DFT results

With PET-OMat-S (machine-learned potential), we obtain for Sn4TiZr4Sc (space group P4/m, No. 83) a compression modulus of 99 GPa.
Calculations on Pb2SrBaTe4 (space group P2/m, No. 10) with PET-MAD-S 1.6 (machine-learned potential) yield a compression modulus of 36 GPa.
With r2SCAN, we obtain for IrW2Ta2 (space group I4/mmm, No. 139) a compression modulus of 282 GPa.
Measurements on HgS (P3221) find a bulk modulus of 19.4 GPa (powder, high-pressure X-ray diffraction to 20 GPa). Calculations on HgS (space group I-4m2, No. 119) with r2SCAN yield a compression modulus of 59 GPa.
Calculations on Na2CsAsSe4 (space group I-42m, No. 121) with r2SCAN yield a compression modulus of 20 GPa.
With PBEsol, we obtain for Co6MoTi (space group Fm-3m, No. 225) a compression modulus of 268 GPa.
Calculations on Cu4IrTa (space group F-43m, No. 216) with PET-OMAD-S (machine-learned potential) yield a compression modulus of 224 GPa.
With PET-OMat-S (machine-learned potential), we obtain for La3IrCuNiAl3 (space group P-62m) a compression modulus of 73 GPa.
With PET-OMAD-S (machine-learned potential), we obtain for Cu2CdSnTe4 (space group Aem2) a compression modulus of 47 GPa.
With r2SCAN, we obtain for Zr2NbC2 (space group Immm, No. 71) a compression modulus of 183 GPa.
With PET-OMat-S (machine-learned potential), we obtain for SnPt6Nb (space group P4/mmm, No. 123) a compression modulus of 206 GPa.
Calculations on In4Ni (space group Im-3m, No. 229) with PBEsol yield a compression modulus of 69 GPa.
Calculations on Nb3Ta2 (space group I4/mmm, No. 139) with PBEsol yield a compression modulus of 192 GPa.
With PBEsol, we obtain for Cu3SrGe4O12 (space group Im-3, No. 204) (remark: doubtful: two programs disagree under PBEsol) a compression modulus of 211 GPa.
With PET-OMat-S (machine-learned potential), we obtain for Ag7Ni2 (space group Fmmm) a compression modulus of 101 GPa.
With r2SCAN, we obtain for MnNiZn2 (space group I4/mmm) (at 3 GPa) a compression modulus of 138 GPa.
Calculations on Al3NO7 (space group R3m, No. 160) with PBEsol yield a compression modulus of 129 GPa.
Calculations on AlRhZr (space group P-62m, No. 189) with r2SCAN yield a compression modulus of 160 GPa.
With MACE-MPA-0 (machine-learned potential), we obtain for PtNbMn4C2 (space group Immm, No. 71) a compression modulus of 191 GPa.
Calculations on Ag3PSe4 (space group Pmn21) with PBEsol yield a compression modulus of 48 GPa.
With PET-OMat-S (machine-learned potential), we obtain for Ti2CoNiSi2 (space group R3m) a compression modulus of 141 GPa.
With PBEsol, we obtain for Hf2Co3NiSi4 (space group C222) a compression modulus of 201 GPa.
With SevenNet-0 (machine-learned potential), we obtain for VCr3Cu2S8 (space group R-3m, No. 166) a compression modulus of 96 GPa.
With PBEsol, we obtain for In3ZnMg2Sr2Si4 (space group Cm, No. 8) a compression modulus of 48 GPa.
With SevenNet-l3i5 (machine-learned potential), we obtain for ZnCo3Mn5Ta3 (space group P3m1, No. 156) a compression modulus of 227 GPa.
Calculations on Au3TaS3Te (space group R3m) with PBEsol yield a compression modulus of 38 GPa.
With rVV10, we obtain for Sr2SeI2 (space group R-3m, No. 166) a compression modulus of 21 GPa.
With r2SCAN, we obtain for Lu2TeS (space group P6_3/mmc, No. 194) a compression modulus of 87 GPa.
With MACE-MPA-0 (machine-learned potential), we obtain for BaCuZn2 (space group R3m) a compression modulus of 39 GPa.
Measurements on CO2 (I, Pa-3) find a bulk modulus of 6.1 GPa. Calculations on CO2 (space group P4_2/mnm, No. 136) with PET-MAD-S 1.6+D3(BJ) (machine-learned potential) yield a compression modulus of 10 GPa.
With HSE06, we obtain for MgSc2Fe (space group P4/mmm) a compression modulus of 73 GPa.
With EAM (force field), we obtain for PtPd6Au (space group P4/mmm) a compression modulus of 189 GPa.